Task: estimate the HSEsol result for LaAu (space group Pnma).
Answer: length of lattice vector a 7.610 angstrom, b lattice parameter 4.879 angstrom and c 5.798 angstrom
Experiment gives it a = 7.605 Å (single crystal, 295 K, single-crystal X-ray diffraction, on the paper's own axes).

Q: What does r²SCAN+D4 give for β-Ti₃Au?
A: The length of lattice vector a is 5.077 angstrom.
Experimentally, Ti3Au (Pm-3n) has a = 5.097 Å (A15).

Task: estimate the BLYP result for beta-nickel monosulfide.
Answer: formation enthalpy -0.30 eV per atom
When it is measured, the formation enthalpy is -82 kJ/mol, or -0.425 eV/atom (millerite, 298.15 K).

Q: What does r²SCAN+D3 give for CeSi (space group Pnma)?
A: The magnetic moment is 0.71 Bohr magnetons per atom.
Experiment gives CeSi (Pnma) a saturation moment per atom of 0.875 μB (orthorhombic FeB-type, single crystal).

Q: What does r²SCAN give for NaCl-type potassium iodide?
A: The ε(0) is 5.0.
Experiment gives KI (Fm-3m) a static permittivity of 4.94 (at 1 MHz).

Task: estimate the PBE0 result for Fe₂Ge₃ (space group P-4c2).
Answer: calculated lowest direct bandgap 0.45 eV

Q: What does HSE06+D3 give for GdIn₃ (space group Pm-3m) (remark: in its own antiferromagnetic order)?
A: The magnetic moment is 0.00 Bohr magnetons per atom.

Q: What does BEEF-vdW give for nickel (Ni) (space group Fm-3m)?
A: The G_iso is 89.2 GPa, the polycrystalline elastic modulus E is 230 GPa, the aggregate Poisson's ratio is 0.289, the elastic stiffness constant C11 is 256 GPa, the elastic stiffness constant C12 is 144 GPa and the elastic stiffness constant C13 is 144 GPa.
In experiments on it, the shear modulus is 77 GPa, the Young's modulus is 207 GPa (bulk), the Poisson's ratio is 0.304 (A1 (fcc)), the C11 is 245 GPa (single crystal, 300 K) and the C12 is 154.8 GPa (single crystal, 4 K, 10 MHz pulse-echo).

Q: What does r²SCAN give for BaSm2CuO5 (space group Pnma)?
A: The length of lattice vector a is 12.366 angstrom, the b lattice parameter is 5.757 angstrom and the c is 7.298 angstrom.
Experiment gives it a = 12.405, b = 5.744, c = 7.283 Å (diffraction, on the paper's own axes).

Task: estimate the HSE06 result for α-MoO3 (space group Pnma) (on the r2SCAN+rVV10 structure).
Answer: calculated bandgap 3.27 eV
As measured, it has a band gap of 2.9 eV (direct).

Task: estimate the G0W0 and the Bethe-Salpeter equation, for the lowest exciton, which may be dark or indirect result for Cs3Bi2Br9 (space group P-3m1) (on the r2SCAN+rVV10 structure).
Answer: calculated optical (excitonic) gap 3.75 eV
Measurements on it find an optical gap of 2.6 eV (trigonal layered perovskite derivative, powder, UV-vis diffuse reflectance).

Task: estimate the LDA result for scheelite lithium yttrium fluoride (remark: without LO-TO splitting).
Answer: highest Γ-point phonon frequency 500 cm^-1
Experimentally, it has a highest zone-centre phonon of 447 cm⁻¹ (Raman).